Simulation summary

| Compound | Space group | System | Functional | Remark | Result | measured |
|---|---|---|---|---|---|---|
| SnCe2SiO8 | #119 | under biaxial strain of +1% in the (110) plane | SevenNet-0 (machine-learned potential) | - | lowest zone-center optical phonon frequency (negative if imaginary) 73.32 cm^-1 | - |
| Zn6CdMgS8 | #111 | - | PBE+D3(BJ) | - | lowest zone-center optical phonon frequency (negative if imaginary) 63.27 cm^-1 | - |
| Zn4MgO5 | #12 | +1.5% uniaxial strain parallel to [001] | DFT (PBEsol) | doubtful | hole effective mass (harmonic mean over directions) 0.884 m_e | - |
| TiKOTe | #25 | in the KTiOSe lattice | DFT (PBE) | - | computed energy band gap 0.00 eV | - |
| Co2Ag | #164 | - | PW91 | - | total magnetic moment per atom 1.12 μ_B/atom | - |
| AlZnScO4 | #160 | under biaxial strain of -3.6% in the (0001) plane | DFT (r2SCAN) | - | volume per atom 10.3 Å^3/atom | - |
| RhCoAl2 | P4/mmm | - | MACE-MPA-0 (machine-learned potential) | - | lowest zone-center optical phonon frequency (negative if imaginary) 165.8 cm^-1 | - |
| PtIrGe2 | Pmc21 | +1.6% biaxial strain in the (001) plane | PET-OMat-S (machine-learned potential) | - | energy relative to the unstrained structure 5.204 meV per atom; direction-averaged in-plane stress σip (positive for tension) 3.068 GPa | - |
| Cd2Ni3Co3C2 | #47 | - | DFT (LDA) | - | mean density of states in a window of roughly ±0.2 eV centred on EF 0.619 states/eV per atom | - |
| SnSi7 | R3m | - | DFT (PBEsol) | - | ρ 3.027 g/cm^3; mean nearest-neighbour (NN) spacing 2.374 Å; unit-cell edge length a 3.932 Å; lattice parameter c 38.74 Å; average Sn-site bond length (4 nearest neighbors) 2.522 Å | - |
| Hf2ZrGe2O10 | R3m | - | PET-OMat-S (machine-learned potential) | - | volume per atom 10.4 Å^3/atom | - |
| V2SbO5 | #141 | - | DFT (r2SCAN) | - | largest atomic spin magnetic moment 1.950 μ_B | - |
| SbAuS3 | #15 | - | DFT (r2SCAN) | - | computed energy band gap 0.00 eV | - |
| Ir5Mn2TiB2 | #127 | - | DFT (PBE) | - | largest atomic spin magnetic moment 3.920 μ_B | - |
| AuLi2KO2 | #44 | - | MACE-MPA-0 (machine-learned potential) | - | ΔHf -1.06 eV per atom | - |
| Co3Ir3MoTa | #38 | under biaxial strain of +1.5% in the (010) plane | DFT (PBEsol) | - | longest Co–X distance (X = first-shell neighbor) 2.811 Å; relative change in the (010) interplanar spacing -0.984 % | - |
| Au3Pd | #139 | +0.75% uniaxial strain parallel to [001] | EAM (force field) | - | energy relative to the unstrained structure 0.144 meV per atom; uniaxial stress (+ tensile, − compressive) 0.382 GPa | - |
| RuCuBaAs2 | #119 | - | DFT (r2SCAN) | - | unit-cell edge length a 4.097 Å; lattice parameter c 12.73 Å; ρ 7.023 g/cm^3; mean nearest-neighbour (NN) spacing 2.635 Å; shortest Ru nearest-neighbour distance 2.431 Å; longest Ru–X distance (X = first-shell neighbor) 2.431 Å | - |
| ZrTiH2 | Pmmm | +2% biaxial strain in the (010) plane | LAK | - | mean density of states in a window of roughly ±0.2 eV centred on EF 0.454 states/eV per atom; Fermi velocity averaged over the Fermi surface 3.159 10⁵ m/s | - |
| Ge2Bi2Te | - | nanosheet | DFT (PBEsol) | - | mean density of states in a window of roughly ±0.2 eV centred on EF 0.557 states/eV per atom | - |
| Al4NiPt3 | #146 | +1.5% uniaxial strain parallel to [11-20] | DFT (PBE) | doubtful | mean density of states in a window of roughly ±0.2 eV centred on EF 0.209 states/eV per atom | - |
| CuCrO2 | R-3m | - | DFT (r2SCAN) | not the ground state | largest atomic spin magnetic moment 2.878 μ_B | ordered moment 2.8 μB (for Cr, give or take 0.2, the largest moment of an elliptical helix, at 5 K, by neutron diffraction, on a single crystal) |
| TaMoP2Cl2 | P-6m2 | at 4 GPa | PBE+D3(BJ) | - | computed energy band gap 0.00 eV | - |
| BaSrHf2O6 | P4/mmm | +2.4% shear strain between [110] and [001] | DFT (PBEsol) | - | computed minimum direct band gap 3.709 eV | - |